Calculated properties

Formula & Symmetry & System & Functional & Remark & Result & experimental value \\
\hline
Rb4STe & R-3m, rhombohedral & neutral Rb vacancy (4-fold site), 24-atom supercell & DFT (r2SCAN) & - & net magnetic moment of the simulation cell (spin only) 1 μ_B; maximum spin magnetic moment on a single atom 0.139 μ_B & - \\
Ga2TeSe & R3m, rhombohedral & two-dimensional structure, 3-layer-thick film & PBE+D3 & - & calculated band-gap energy 0.58 eV & GaTe0.5Se0.5 (alloy, monoclinic, C2/m): band gap 1.8 eV (nanostructure, photoluminescence) \\
TiMo3C2N2 & P-3m1, trigonal & - & LAK & doubtful: it includes the strain energy of another functional's geometry & formation energy per atom -0.43 eV atom⁻¹ & - \\
2H-MoSSe & P6_3mc, hexagonal & neutral Mo-on-S antisite, 24-atom supercell & hybrid DFT (HSE06) & - & calculated widest gap in the density of states around EF 0.842 eV; calculated HOMO-LUMO gap 0.842 eV; net magnetic moment of the simulation cell (spin only) 2 μ_B; maximum spin magnetic moment on a single atom 2.120 μ_B & MoSSe (P3m1): optical gap 1.78 eV (film, 1 layer, 0 K, photoluminescence of the neutral exciton) \\